Computed values

| Compound | Symmetry | Case | experiment | Functional | Remark | ω_max(Γ) [cm⁻¹] |
|---|---|---|---|---|---|---|
| Cr3Si-type Nb3Rh | - | (111) plane strained biaxially by -2% | - | DFT-PBEsol | without LO-TO splitting | 284 |
| ScHBrI | P63mc | - | - | r2SCAN+D3(BJ) | without LO-TO splitting | 928 |
| Hf3Rh | No. 225 | - | - | PET-OMat-S (machine-learned potential) | without LO-TO splitting | 128 |
| Hf3Mn2Pd | P4/mmm | - | - | DFT (r2SCAN) | without LO-TO splitting | 261 |
| Zr2AuAl3 | No. 166 | - | - | HISS | without LO-TO splitting | 475 |
| Zn4Te3Se | No. 38 | - | - | DFT (r2SCAN) | without LO-TO splitting | 202 |
| Cd5SSeTe3 | No. 160 | -0.8% [0001] uniaxial strain | - | DFT (r2SCAN) | without LO-TO splitting | 272 |
| VFe | No. 221 | - | - | DFT (r2SCAN) | doubtful; without LO-TO splitting | 198 |
| WSCl4 | No. 2 | at p = 0.5 GPa | - | HSE06+D3(BJ) | without LO-TO splitting | 594 |
| Ga2S2Se | No. 9 | - | - | hybrid DFT (HSE06) | without LO-TO splitting | 402 |
| B-type Lu2O3 | - | - | Lu2O3 (Ia-3): highest zone-centre phonon = 612 cm⁻¹ (Raman) | LC-ωPBE | without LO-TO splitting | 651 |
| Ta2TiWSi4 | No. 25 | - | - | DFT-PBEsol | without LO-TO splitting | 422 |
| In7P6Sb | R3m | - | - | DFT-PBEsol | without LO-TO splitting | 322 |
| ScGa2 | No. 191 | - | - | DFT (r2SCAN) | without LO-TO splitting | 257 |
| Tl2CdZnF6 | No. 225 | - | - | DFT (r2SCAN) | without LO-TO splitting | 498 |
| 1T-PdSe2 | - | [0001]–[1-100] shear strain: +0.75% | unstrained PdSe2 (orthorhombic puckered pentagonal layered, Pbca): highest zone-centre phonon = 271.5 cm⁻¹ (300 K, Raman) | hybrid DFT (HSE06) | without LO-TO splitting | 248 |